DFT results

We ran optB88-vdW on KPb2Cl5 [P21/c] (remark: it relaxed far from the starting structure) and found that its isotropic shear modulus is 12.4 GPa, its isotropic Young's modulus is 32.4 GPa, its isotropic Poisson's ratio is 0.304, its elastic constant C11 is 46.1 GPa, its elastic constant C12 is 22.2 GPa and its elastic constant C13 is 22.7 GPa. When it is measured, the shear modulus is 11.1 GPa (monoclinic, G55 component) and the Young's modulus is 27 GPa (single crystal, E3, along axis 3, approximate).
We ran vdW-DF3-opt2 on beta-iron disilicide and found that its calculated least direct gap is 0.73 eV. As measured, it has a smallest direct gap of 0.87 eV (β, single crystal, 300 K, p-type, from fit to temperature dependence, optical absorption).
When gadolinium dicarbide (GdC2) [I4/mmm] is calculated with BEEF-vdW, the lattice constant a is 3.767 Å and the lattice constant c is 6.310 Å. In the lab, it shows a = 3.718, c = 6.275 Å (α, tetragonal CaC2 type).
When SrIn2As2 [P6_3/mmc] is calculated with SCAN, the calculated band gap is 0.0 eV.
We ran PBE0 on LiOH [P4/nmm] and found that its lattice constant a is 3.524 Å and its lattice constant c is 4.556 Å. Experiment gives it a = 3.546, c = 4.334 Å (red PbO type).
When tetragonal barium tungsten oxide is calculated with optB86b-vdW, the bulk modulus is 63 GPa. When it is measured, the bulk modulus is 57 GPa.
When HfB2O5 [P21/c] is calculated with DFT (PBE), the elastic constant C33 is 422 GPa, the elastic constant C44 is 145 GPa and the elastic constant C66 is 119 GPa.
When zinc-blende magnesium monosulfide is calculated with revPBE, the formation energy is -1.4 eV/atom. Measurements on MgS (Fm-3m) find a formation enthalpy of -346 kJ/mol (298.15 K).
We ran diffusion Monte Carlo on KOH [P21/c] (on the r2SCAN structure) and found that its cohesive energy is 3.46 eV per atom. In experiments on KOH (P21/m), the cohesive energy is 980.82 kJ/mol (enthalpy of atomisation at 298.15 K).
When SrO2 [I4/mmm] is calculated with DFT (PBE), the lattice constant a is 3.563 Å and the lattice constant c is 6.819 Å. When SrO2 (I4/mmm) is measured, a = 3.568, c = 6.616 Å (tetragonal).
We ran r2SCAN meta-GGA on MgAgAs-type hafnium nickel stannide and found that its formation energy is -0.7 eV/atom.
When CaTe2O5 [P2_1/c] is calculated with r2SCANh, the static dielectric constant is 12. In experiments on CaTe2O5 (phase not stated), the static permittivity is 19.3 (ceramic, at 10 GHz).
When tetragonal PbTiO3 [P4mm] (on the r2SCAN structure) is calculated with PBE0, the calculated least direct gap is 4.67 eV.
When olivine Tm2ZnS4 (on the r2SCAN structure) is calculated with r2SCAN0 (remark: 4f levels left out), the calculated band gap is 4.3 eV. When it is measured, the band gap is 3.6 eV (olivine type).
We ran r2SCAN meta-GGA on Hg7InS6Cl5 [P-1] and found that its cohesive energy is 2.17 eV per atom.
We ran DFT (PBE) on rutile zinc(II) fluoride [P4_2/mnm] and found that its volume is 12 Å³/atom. Experimentally, ZnF2 (P42/mnm) has a volume of 11.56 Å³/atom (diffraction).
When γ-titanium monoaluminide [P4/mmm] is calculated with r2SCAN meta-GGA, the lattice constant c is 4.076 Å. When TiAl (tetragonal P4/mmm) is measured, a = 2.826, c = 4.074 Å (phase in multiphase Dy-doped Ti-Al alloy, XRD Rietveld refinement).
When alpha-Cs3Sb2Cl9 [P321] is calculated with HSE06 hybrid DFT, the formation energy is -1.5 eV/atom.
When magnetite (ferrosoferric oxide) [Fd-3m] is calculated with RPBE, the lattice constant a is 8.482 Å. Experiment gives it a = 8.397 Å (298 K).
We ran OFR2 on antifluorite disodium selenide [Fm-3m] and found that its formation energy is -1.1 eV/atom. Measurements on it find a formation enthalpy of -332.2 kJ/mol, or -1.148 eV/atom (powder, 298.15 K, aqueous solution calorimetry).
When osmium digermanide (OsGe2) [C2/m] is calculated with PBE+D3, the formation energy is -0.1 eV/atom.
When karrooite (magnesium dititanate) is calculated with vdW-DF-cx, the bulk modulus is 169 GPa. When MgTi2O5 (Cmcm) is measured, the bulk modulus is 167 GPa (single crystal, high-pressure single-crystal X-ray diffraction to 8 GPa).
When witherite (barium carbonate) [Pnma] is calculated with HSE06 hybrid DFT, the volume is 15 Å³/atom. In the lab, it shows a volume of 15.19 Å³/atom (diffraction).
We ran DFT (PBEsol) on tetraboron carbide (B4C) [Cm] and found that its electronic permittivity is 7.13.